RhAsSe (P213); AM05; volume per atom: 18 Å3/atom
TaNiSi (R-3m, No. 166); MACE-MPA-0 (machine-learned potential); volume per atom: 15 Å3/atom
zincblende zinc polonide; hybrid DFT (HSE06); volume per atom: 32 Å3/atom [experiment: volume = 31.39 Å³/atom (diffraction)]
TiTaNb (I4mm, No. 107); DFT (r2SCAN); volume per atom: 18 Å3/atom
SrAsO3 (C2/m); DFT (r2SCAN); volume per atom: 12 Å3/atom
Te2O3F2 (P-1); rev-vdW-DF2; volume per atom: 14 Å3/atom
Hf3Rh2NiGa3 (P-62m, No. 189); DFT (PBEsol); volume per atom: 16 Å3/atom
La2RhPdGe4 (Amm2, No. 38); DFT (PBEsol); volume per atom: 20 Å3/atom